Q: What does r2SCAN give for Ba₂CuTeO₆ [#139]?
A: The mean atomic volume is 14 Å³ per atom.
When Ba2CuTeO6 (I4/m) is measured, the volume is 13.50 Å³/atom (diffraction).

Task: estimate the r2SCAN result for Fe₃Ni₁₃ [#38].
Answer: mean atomic volume 11 Å³ per atom

Q: What does r2SCAN+rVV10 give for C₁₆H₁₈ClNO [#2]?
A: The mean atomic volume is 9 Å³ per atom.

Q: What does r2SCAN give for Cr2Rh2C [R-3m]?
A: The mean atomic volume is 11 Å³ per atom.

Q: What does r2SCAN give for La3TiAl8 [R3m]?
A: The mean atomic volume is 21 Å³ per atom.

Task: estimate the r2SCAN result for Zr2RuIn [P2/m].
Answer: mean atomic volume 20 Å³ per atom

Q: What does r2SCAN give for FeCoIr₄ [#36]?
A: The mean atomic volume is 13 Å³ per atom.

Q: What does r2SCAN give for LaTaN3 [Cm]?
A: The mean atomic volume is 14 Å³ per atom.

Task: estimate the r2SCAN result for D03 TaW₃.
Answer: mean atomic volume 16 Å³ per atom

Q: What does r2SCAN give for Ag3MnCr2Se6 [C2/m]?
A: The mean atomic volume is 20 Å³ per atom.

Q: What does r2SCAN give for Mn₅Sb₄ [#87]?
A: The mean atomic volume is 22 Å³ per atom.

Task: estimate the r2SCAN result for EuMg2As2 [P-3m1].
Answer: mean atomic volume 24 Å³ per atom

Task: estimate the r2SCAN+rVV10 result for C7H9AgF4O4S2 [P-1].
Answer: mean atomic volume 11 Å³ per atom

Q: What does r2SCAN give for Li₆NClF₂ [#12]?
A: The mean atomic volume is 13 Å³ per atom.

Q: What does r2SCAN give for Ag₂Au₃Sb [#65]?
A: The mean atomic volume is 19 Å³ per atom.

Q: What does r2SCAN give for Hf₈Zr₃ [#166]?
A: The mean atomic volume is 23 Å³ per atom.

Q: What does r2SCAN give for La₂Pd₄Ge₃Si [#115]?
A: The mean atomic volume is 19 Å³ per atom.

Task: estimate the r2SCAN result for Sr₂Pb₃O₈ [#12].
Answer: mean atomic volume 16 Å³ per atom

Task: estimate the r2SCAN+U result for PbMn(SO₄)₂ [#96].
Answer: mean atomic volume 13 Å³ per atom
Measurements on it find a volume of 13.06 Å³/atom (diffraction).

Task: estimate the r2SCAN result for Ta5Zn [Cmmm].
Answer: mean atomic volume 17 Å³ per atom

Task: estimate the r2SCAN result for TiFeCuGa [#216].
Answer: mean atomic volume 13 Å³ per atom

Task: estimate the r2SCAN result for Ba₃InZr₂O₉ [#164].
Answer: mean atomic volume 15 Å³ per atom

Q: What does r2SCAN give for La₅RuGe₂ [#55]?
A: The mean atomic volume is 29 Å³ per atom.

Q: What does r2SCAN give for Mg₄RhAg [#123]?
A: The mean atomic volume is 18 Å³ per atom.

Q: What does r2SCAN+U give for KCe2Br6 [C2/m]?
A: The mean atomic volume is 40 Å³ per atom.

Task: estimate the r2SCAN+rVV10 result for Sr₂MnAlSe₅ [#36].
Answer: mean atomic volume 25 Å³ per atom

Q: What does r2SCAN+rVV10 give for Tl₂CuBrCl₃ [#71]?
A: The mean atomic volume is 27 Å³ per atom.

Task: estimate the r2SCAN result for Y₃Cu₄Au₂ [#12].
Answer: mean atomic volume 19 Å³ per atom

Task: estimate the r2SCAN result for KTh2(PO4)3 [C2/c].
Answer: mean atomic volume 13 Å³ per atom
Measurements on it find a volume of 13.34 Å³/atom (diffraction).

Q: What does r2SCAN give for Ce₃BeCrS₇ [#173]?
A: The mean atomic volume is 22 Å³ per atom.

Q: What does r2SCAN+rVV10 give for Sr₂RhAs [#11]?
A: The mean atomic volume is 27 Å³ per atom.

Q: What does r2SCAN+rVV10 give for Ba₄BiOTe [#63]?
A: The mean atomic volume is 36 Å³ per atom.